First-principles data

TaRu3Al2 (space group P4/mmm); PET-MAD-S 1.6 (machine-learned potential); bulk modulus K: 208 GPa
ZrSn2S3Se3 (space group P3m1, no. 156), +1% biaxial strain in the (0001) plane, other dimensions held; DD-r2SCANH; calculated smallest direct gap: 1.941 eV
Cd4SbAsBr2 (space group I-4); optB88-vdW; calculated band gap: 0.42 eV
Rb5NaS2Te (space group P4/mmm, no. 123); DFT-LDA; mean atomic volume: 45.8 Å^3/atom
ordered ZnSnP1.5As0.5 (space group C2, no. 5); HISS; reciprocal of the direction-averaged inverse hole effective mass: 0.196 mₑ
LiNaMoSe4 (space group I-4, no. 82); r²SCAN; average electron effective mass: 1.16 mₑ
K2PdClBr3 (space group Amm2); DFT-LDA; mean atomic volume: 29.1 Å^3/atom
MgY2Cu (space group P4mm, no. 99), on the lattice of MgY2Ag; vdW-DF; DOS near EF (about ±0.2 eV): 1.266 states/eV per atom; Fermi velocity averaged over the Fermi surface: 2.677 10⁵ m/s; maximum site-projected spin moment: 0.000 Bohr magnetons
NiC2N2S2 (space group C2/m, no. 12); r2SCANh; calculated band gap: 2.50 eV; vs experiment: band gap = 2.5 eV (powder, diffuse reflectance)
Ti5Ir (space group P4/mmm); PET-OMat-S (machine-learned potential); bulk modulus K: 124 GPa
ordered BaO4I0.5Br1.5 (space group C2, no. 5); SOGGA; ε∞ (isotropic average): 3.628; n_avg (long-wavelength limit, mean over directions): 1.905
Be3ZnSe4 (space group P-43m, no. 215); r²SCAN (remark: without LO-TO splitting); maximum zone-center phonon frequency (no LO-TO splitting): 552 1/cm
ordered In0.25Ga0.25Al0.5P (space group P-42m, no. 111), +1.6% uniaxial strain along [001]; GGA-PBEsol; lowest zone-center optical phonon frequency (negative if imaginary): 77.26 1/cm
ordered Fe3Al0.5Ga0.5Si2 (space group I4/mmm, no. 139), -1.5% uniaxial strain along [001]; r²SCAN; lowest zone-center optical phonon frequency (negative if imaginary): 147.0 1/cm
NiCuAl2 (space group I-4m2, no. 119); PBEsol+DMFT; largest long-lived d-shell local moment in the paramagnetic state: 0.033 Bohr magnetons; largest instantaneous d-shell magnetic moment: 0.952 Bohr magnetons; quasiparticle mass renormalization: 1.093
GaAsO4 (space group C2221); MACE-MPA-0 (machine-learned potential); mean atomic volume: 17.0 Å^3/atom; vs experiment: GaAsO4 (P3121): volume = 13.61 Å³/atom (173 K, diffraction)
Cu2HgTiS4 (space group I-42m, no. 121); HSE; a-axis lattice constant: 5.525 Å; lattice parameter c: 10.74 Å; crystallographic density Dx: 5.104 g/cm³; avg. NN distance rNN: 2.327 Å
CaLa2SnN (space group P4/mmm, no. 123); r²SCAN; DOS near EF (about ±0.2 eV): 0.433 states/eV per atom
Au2ZrP2 (space group P-3m1); HSE; calculated band gap: 0.00 eV
AlGeSe (space group R-3m); r2SCAN+D3(BJ); formation enthalpy: -0.57 eV/atom
ordered LaRuSi0.75Ge0.25 (space group I4mm, no. 107); PET-OMAD-S (machine-learned potential); Voigt–Reuss–Hill shear modulus: 37.51 GPa; VRH-averaged elastic modulus E: 97.10 GPa; highest zone-center phonon frequency of the computed cell: 341.6 1/cm; mixing enthalpy with respect to P4/nmm LaRuGe and P4/nmm LaRuSi: -0.676 meV/atom; ν_VRH: 0.294; longitudinal wave velocity of the polycrystalline aggregate: 4.190 km s⁻¹
Hf2ScMn3Ge3 (space group Amm2, no. 38); GGA-PBEsol; formation enthalpy: -0.58 eV/atom
ordered Cd0.8Hg0.2Te (space group I-4m2, no. 119); r²SCAN; lowest zone-center optical phonon frequency (negative if imaginary): 21.66 1/cm; average κL at 300 K: 1.587 W m⁻¹ K⁻¹; basal-plane (⊥ c) lattice thermal conductivity at T = 300 K: 1.772 W m⁻¹ K⁻¹; average κL at 300 K (isotopically pure): 1.597 W m⁻¹ K⁻¹
Nb2CuC (space group P63/mmc); SevenNet-l3i5 (machine-learned potential); bulk modulus K: 185 GPa
Ra4AsP3H4 (space group R3m, no. 160); r²SCAN; mean atomic volume: 27.6 Å^3/atom
WRu2Ir (space group Ama2, no. 40); MACE-MPA-0 (machine-learned potential) (remark: without LO-TO splitting); maximum zone-center phonon frequency (no LO-TO splitting): 211 1/cm
Ta7Mo (space group Cmmm, no. 65), -2.4% biaxial strain in the (010) plane, other dimensions held; r²SCAN; avg. NN distance rNN: 2.774 Å; minimum first-shell coordination distance d_min of Mo: 2.751 Å; distance from Mo to its farthest first-shell neighbor: 2.751 Å
Sc2GaN3 (space group I4/mmm, no. 139), -1% biaxial strain in the (001) plane; HSE; mean atomic volume: 10.6 Å^3/atom
D03 Fe3Ge, -1.2% uniaxial strain along [111]; WC; magnetization M: 1.51 μB per atom; vs experiment: unstrained Fe3Ge (Fm-3m): saturation moment per atom = 1.323 μB (saturation magnetisation)
normal spinel MgAl2O4, +2.4% uniaxial strain along [111], other dimensions held; GGA-PBEsol; static relative permittivity: 8.8; vs experiment: unstrained MgAl2O4 (spinel, Fd-3m): static permittivity = 8.4 (single crystal, 100 Hz to 100 kHz)
TeO3 (space group R-3c), at 2 GPa; PET-OMAD-S (machine-learned potential); bulk modulus K: 100 GPa
Pd3Se2 (space group R32, no. 155); r²SCAN; product of resistivity and electron mean free path along the c direction: 21.87 10⁻¹⁶ Ω m²